DFT results

formula, symmetry, system, functional, volume [Å³/atom], measured
Hf₂O₈TaTi, No. 21, -, r²SCAN, 13.3, -
Cu₂In₅P₄S₄Sc, No. 121, -, r²SCAN, 23.5, -
Ag₂Al₃CoMo₂, No. 99, -, r²SCAN, 15.1, -
MgS₂, No. 205, -, rSCAN, 18.9, -
Cd₂Se₅Sn₂Zn, No. 160, at a pressure of 1.5 GPa, PET-MAD-S 1.6 (machine-learned potential), 23.1, -
Sr2Cu3O5, Cmmm, -1% biaxial strain in the (010) plane, r²SCAN, 13.0, -
USb, Pm-3m, -, PET-OMat-S (machine-learned potential), 25.9, USb (Fm-3m): volume = 29.85 Å³/atom (diffraction)
chalcopyrite AgAlS2, I-42d, at 2 GPa, GGA-PBEsol, 20.2, AgAlS2 (I-42d) at ambient pressure: volume = 20.80 Å³/atom (diffraction)
SO3, Cmcm, -, r²SCAN+D3(BJ), 17.3, SO3 (Pna21): volume = 14.49 Å³/atom (diffraction)
Ga3BAs4, P3m1, -, r²SCAN, 20.5, -
Pd₄TaW, No. 123, -, PET-OMat-S (machine-learned potential), 15.7, -
SeSn₃Te₂, No. 139, at a pressure of 3 GPa, SevenNet-0 (machine-learned potential), 29.2, -
AsRbZn, No. 194, -, SevenNet-l3i5 (machine-learned potential), 29.7, -
Co₃Ti₅, No. 123, at a pressure of 3 GPa, r²SCAN, 13.9, -
CaNb₂O₆Sr, No. 31, -, r²SCAN, 12.7, -
NpCuPO, P4/nmm, -, MACE-MPA-0 (machine-learned potential), 14.8, "volume = 14.57 Å³/atom (100 K, diffraction)"